Simulation summary

ZnAl6SnN8 (space group Pm), -3% uniaxial strain along [010]; GGA-PBE; volume: 11.2 Å³/atom
ordered In0.2Ga0.4Al0.4P (space group Imm2, orthorhombic), -3.6% biaxial strain in the (010) plane; PET-OMat-S (machine-learned potential); volume: 20.9 Å³/atom
HfZrTiN3 (space group P-3m1, trigonal), P-3m1 order with 33% unlike pairs; MACE-MPA-0 (machine-learned potential); volume: 11.2 Å³/atom
wurtzite AlP (space group P63mc, hexagonal), -2.4% biaxial strain in the (11-20) plane; GFN1-xTB (tight binding); volume: 20.9 Å³/atom
ordered SrI0.25Br1.75 (space group Cm, monoclinic); GGA-PBEsol; volume: 37.9 Å³/atom
high cristobalite (SiO2), +1.2% uniaxial strain along [111]; PET-OMAD-S+D3(BJ) (machine-learned potential); volume: 17.1 Å³/atom [lab value: unstrained SiO2 (Fd-3m): volume = 15.04 Å³/atom (diffraction)]
ordered Zr0.5Hf0.5N (space group P-6m2, hexagonal); TPSS; volume: 11.9 Å³/atom
AgCuIn2Se2S2 (space group P-4, tetragonal), +1.6% biaxial strain in the (100) plane; PET-MAD-S 1.6 (machine-learned potential); volume: 24.7 Å³/atom
ordered CuAl0.5Ga0.5O2 (space group P-3m1, trigonal), -2.4% biaxial strain in the (10-10) plane; SevenNet-l3i5 (machine-learned potential); volume: 10.5 Å³/atom
CuPt-ordered GaP0.5As0.5; GGA-PBE; volume: 22.6 Å³/atom
Sc4PdGe8 (space group Pmm2, orthorhombic), at 5 GPa; PET-OMat-S (machine-learned potential); volume: 17.6 Å³/atom
LuNiFeO4 (space group R3m, rhombohedral), -3% biaxial strain in the (0001) plane; GGA-PBE; volume: 11.4 Å³/atom
RuCoAl2 (space group P4/mmm, tetragonal); DFT-LDA; volume: 12.0 Å³/atom
W4GeC3 (space group P-43m, cubic); MACE-MPA-0 (machine-learned potential); volume: 15.5 Å³/atom
Ta5NbSb2 (space group P-4m2), +1% biaxial strain in the (001) plane; LAK; volume: 19.3 Å³/atom
ordered In0.75Ga0.25Se0.75S0.25 (space group P3m1, trigonal), +2.4% biaxial strain in the (0001) plane; PET-OMAD-S+D3(BJ) (machine-learned potential); volume: 26.4 Å³/atom